{"formula": "FeSN", "sg": "Pmn21", "xc": "r2SCAN+SOC", "theoretical band gap [eV]": 0.00}
{"formula": "ScSbTe", "sg": "I4/mmm, No. 139", "xc": "HSE06", "theoretical band gap [eV]": 0.00}
{"formula": "SrPt₂GaAl (100) surface", "sg": "I-4m2, No. 119", "case": "4.2 Å slab", "xc": "HSE06", "theoretical band gap [eV]": 0.00}
{"formula": "CaPtPdIn", "sg": "F-43m", "case": "(110) surface, 7.1 Å film", "xc": "rev-vdW-DF2", "theoretical band gap [eV]": 0.00}
{"formula": "MnAuAg", "sg": "I4mm", "case": "(110) surface, 11.8 Å film", "xc": "MS-PBEl", "theoretical band gap [eV]": 0.00}
{"formula": "Ba₃Sr (11-20) surface", "sg": "P-6m2, No. 187", "case": "8.6 Å slab", "xc": "HSE06", "theoretical band gap [eV]": 0.00}
{"formula": "MgZn₃S₂Te₂", "sg": "Cm, No. 8", "xc": "r2SCAN0", "theoretical band gap [eV]": 2.34}
{"formula": "WNi4", "sg": "I4/m", "xc": "HISS+SOC", "theoretical band gap [eV]": 0.00}
{"formula": "MoReS3Te", "sg": "Pm", "case": "sheet, 5 layers", "xc": "r²SCAN", "theoretical band gap [eV]": 0.00}
{"formula": "MnRhCl₆", "sg": "C2, No. 5", "case": "2D sheet, 2-layer slab", "xc": "r2SCAN+rVV10", "theoretical band gap [eV]": 0.32}
{"formula": "Ti₂Mo₂Ru", "sg": "I4/mmm, No. 139", "xc": "r2SCAN+D3(BJ)-ATM", "theoretical band gap [eV]": 0.00}
{"formula": "Sc₄Se₃S₃", "sg": "C2/m, No. 12", "xc": "HSE03", "theoretical band gap [eV]": 1.99}
{"formula": "CaAuBiSe₃ (010) surface", "sg": "P2₁/m, No. 11", "case": "8.1 Å slab", "xc": "HSEsol", "theoretical band gap [eV]": 1.78}
{"formula": "SrIrGe₃ (100) surface", "sg": "I4mm, No. 107", "case": "13.3 Å slab", "xc": "HSE06", "theoretical band gap [eV]": 0.00}
{"formula": "FeCo2Ni", "sg": "P4mm", "xc": "HSE06", "theoretical band gap [eV]": 0.00}
{"formula": "ThPtAl (10-10) surface", "sg": "P-62m, No. 189", "case": "18.7 Å slab", "xc": "r²SCAN", "theoretical band gap [eV]": 0.00}
{"formula": "MoNb₂AlC₃", "sg": "Cm, No. 8", "xc": "r²SCAN", "theoretical band gap [eV]": 0.00}
{"formula": "MnAsSeS₃", "sg": "P-1, No. 2", "xc": "HSE06", "theoretical band gap [eV]": 0.00}
{"formula": "AsP", "sg": "P2₁/m, No. 11", "expt.": "AsP (alloy, Cmce): band gap 0.23 eV (FTIR absorption)", "xc": "r2SCAN+D3(BJ)", "theoretical band gap [eV]": 0.00}
{"formula": "NaAgGa₂Te₄", "sg": "I-42m, No. 121", "xc": "LDA", "remark": "doubtful: the gap is so narrow that the bands may be crossed or inverted", "theoretical band gap [eV]": 0.08}
{"formula": "NbVMn₂", "case": "slab model of the (110) surface, ca. 10 Å thick, outermost manganese exchanged for cobalt", "xc": "r²SCAN", "theoretical band gap [eV]": 0.00}
{"formula": "Rh₆CoPt₂", "case": "slab model of the (100) surface, thickness ≈ 11 Å, indices referred to the ordered cell, Ru substituted for the outermost Rh", "xc": "HISS", "theoretical band gap [eV]": 0.00}
{"formula": "NbSn₂PtTe₄Se₄", "sg": "P2/m, No. 10", "xc": "HSE06+D3(BJ)", "theoretical band gap [eV]": 0.00}
{"formula": "In₂SiS₂Se", "sg": "P-1, No. 2", "case": "2D sheet, 1L", "xc": "HSE06", "theoretical band gap [eV]": 2.73}
{"formula": "Hf₂MoPtSi₂", "sg": "Pmc2₁, No. 26", "xc": "HSE06", "theoretical band gap [eV]": 0.00}
{"formula": "Rh₅Zn", "sg": "P4/mmm, No. 123", "xc": "HSE06", "theoretical band gap [eV]": 0.00}
{"formula": "SrAg₂GeS₄", "sg": "Pmn2₁, No. 31", "expt.": "SrAg2GeS4 (tetragonal): band gap 1.73 eV", "xc": "r²SCAN", "theoretical band gap [eV]": 1.69}
{"formula": "WReS₂Se₂", "sg": "Cm, No. 8", "case": "2D sheet, 1L", "xc": "r2SCAN+D3(BJ)", "theoretical band gap [eV]": 0.00}
{"formula": "MoCo₈", "sg": "I4/mmm, No. 139", "xc": "HISS", "theoretical band gap [eV]": 0.00}
{"formula": "SrRu₂O₆ (10-11) surface", "sg": "P6₃/mcm, No. 193", "case": "4.1 Å slab", "expt.": "bulk SrRu2O6 (P-31m): band gap 0.4 eV (single crystal, 10 K, Ru L3 RIXS)", "xc": "r²SCAN", "theoretical band gap [eV]": 0.18}
{"formula": "BaScZn₂ (110) surface", "sg": "P4/mmm, No. 123", "case": "5.0 Å slab", "xc": "r²SCAN", "theoretical band gap [eV]": 0.00}
{"formula": "CuZn₂Al", "case": "slab model of the (100) surface, thickness ≈ 9 Å, indices referred to the ordered cell, Au substituted for the outermost Al", "xc": "LDA", "theoretical band gap [eV]": 0.00}